Compound  Symmetry  Method  Remark  Result  lab value
GdY6ScSi8O28  P1  r2SCAN meta-GGA  the magnetic order is undecided  largest atomic moment 6.85 μB; magnetisation 0.15 T; lead of parallel spins over the best other order 0.0 meV per magnetic atom  -
perovskite CdVO3  Pnma  r2SCAN+U  -  largest atomic moment 0.79 μB; magnetisation 0.00 T; lead of parallel spins over the best other order -19 meV per magnetic atom  -
tetragonal Ni23ReSi8  P4/mmm, no. 123  r2SCAN meta-GGA  -  largest atomic moment 0.46 μB; magnetisation 0.13 T; size of the spin polarisation at Fermi level 36 %  -
orthorhombic Cu6CsO8  Pmmm, no. 47  r2SCAN meta-GGA  the magnetic order is undecided  largest atomic moment 0.49 μB; magnetisation 0.00 T; size of the spin polarisation at Fermi level 0.00 %; lead of parallel spins over the best other order -18 meV per magnetic atom  -
triclinic Ga7MnAg8O8S8  P1, no. 1  r2SCANh  -  largest atomic moment 3.39 μB; magnetisation 0.08 T  -
tetragonal Ba122  I4/mmm, no. 139  r2SCAN meta-GGA  -  largest atomic moment 2.91 μB; magnetisation 0.00 T; size of the spin polarisation at Fermi level 0.00 %; lead of parallel spins over the best other order -279 meV per magnetic atom  ordered moment 0.87 μB (for Fe)
monoclinic InFe2NiTe3  C2/m, no. 12  r2SCAN meta-GGA  -  largest atomic moment 2.92 μB; magnetisation 0.00 T; size of the spin polarisation at Fermi level 0.00 %; lead of parallel spins over the best other order -14 meV per magnetic atom  -
orthorhombic Cu4Ag12SbBr15  Fmm2, no. 42  r2SCAN meta-GGA  the magnetic order is undecided  largest atomic moment 0.20 μB; magnetisation 0.00 T  -
orthorhombic lithium manganese phosphate  Cmcm, no. 63  r2SCAN+U  -  largest atomic moment 4.25 μB; magnetisation 0.00 T; lead of parallel spins over the best other order -15 meV per magnetic atom  LiMnPO4 (olivine, Pnma): ordered moment 4.29 μB (for Mn)
hexagonal TaHf2CsS6  P6_3/mcm, no. 193  r2SCAN meta-GGA  -  largest atomic moment 0.42 μB; magnetisation 0.00 T; size of the spin polarisation at Fermi level 0.00 %; lead of parallel spins over the best other order -9 meV per magnetic atom  -
cubic iron germanide  -  r2SCAN meta-GGA  -  largest atomic moment 2.26 μB; magnetisation 0.00 T; size of the spin polarisation at Fermi level 0.00 %; lead of parallel spins over the best other order -16 meV per magnetic atom  ordered moment 1 μB (cubic B20, for Fe, quoted from earlier work), saturation moment per atom 0.5 μB (cubic B20)
cubic Pt3Pa  Pm-3m, no. 221  r2SCAN meta-GGA  -  largest atomic moment 0.71 μB; magnetisation 0.16 T; size of the spin polarisation at Fermi level 97 %; lead of parallel spins over the best other order 43 meV per magnetic atom  -
tetragonal manganese aluminum germanide  P4mm, no. 99  r2SCAN meta-GGA  -  largest atomic moment 2.59 μB; magnetisation 0.59 T; size of the spin polarisation at Fermi level 33 %; lead of parallel spins over the best other order 6 meV per magnetic atom  MnAlGe (P4/nmm): ordered moment 1.4 μB (powder, for Mn, neutron diffraction); MnAlGe (tetragonal, P4/nmm): saturation magnetisation 0.369 T (single crystal, 298 K, magnetization curves)
monoclinic Ni5SiO7  C2/m, no. 12  r2SCAN+U  -  largest atomic moment 1.70 μB; magnetisation 0.00 T; lead of parallel spins over the best other order -85 meV per magnetic atom  -
tetragonal GaV2  P4/nmm, no. 129  r2SCAN meta-GGA  -  largest atomic moment 1.68 μB; magnetisation 0.28 T; size of the spin polarisation at Fermi level 26 %  -
triclinic TcMo2NbIn17O36  P1, no. 1  r2SCAN meta-GGA  the magnetic order is undecided  largest atomic moment 1.69 μB; magnetisation 0.05 T; lead of parallel spins over the best other order 0.0 meV per magnetic atom  -